Computed values

A two-dimensional crystal of W3S4Se2 (space group Cm) (1L nanosheet) was studied in HSE06@PBE, where its computed energy band gap equals 2.40 eV.
When bulk As2Se3 (P21/c) is measured, the band gap is 1.99 eV (single crystal, 10 K, electroabsorption). A sheet of As2Se3 (space group C2/m) (2 layers) was studied in r2SCAN+D4, where its computed energy band gap equals 0.91 eV.
SnMgSe2 (space group R-3m) was studied in PBE0, where its computed energy band gap equals 1.55 eV.
InBAlAs3 (100) (space group Imm2) (d_slab = 7.6 Å) was studied in DFT-PBEsol, where its computed energy band gap equals 0.00 eV.
MoSiC2 (space group P3m1) was studied in DFT-r2SCAN, where its computed energy band gap equals 0.00 eV.
In the lab, bulk BAs (zincblende, F-43m) shows a band gap of 1.83 eV (single crystal, UV-Vis transmission). A two-dimensional crystal of BAs (space group P63/mmc) (1L nanosheet) was studied in DFT (LDA), where its computed energy band gap equals 0.72 eV.
In5GaAl2As8 (space group Pm) was studied in DFT-PBEsol (remark: doubtful: the gap is so narrow that the bands may be crossed or inverted), where its computed energy band gap equals 0.10 eV.
Within HSE03, Th4O4Se3S (space group I4mm) is found to have a computed energy band gap of 1.53 eV.
Within revPBE+D3(BJ), phenacite-type Ge3N4 (0001) (d_slab = 7.7 Å) is found to have a computed energy band gap of 0.84 eV.
The (100) surface of Co2CSe (space group Pmn21) (7.0 Å film) was studied in PW91, where its computed energy band gap equals 0.00 eV.
When CdZnSe2 (alloy, F-43m) is measured, the band gap is 2.1 eV (experimental value quoted from Adachi's 2009 compilation). Within PBE+D3(BJ), CdZnSe2 (space group R3m) is found to have a computed energy band gap of 0.83 eV.
Within DFT-PBEsol, AuCuSn2 (space group R3) is found to have a computed energy band gap of 0.00 eV.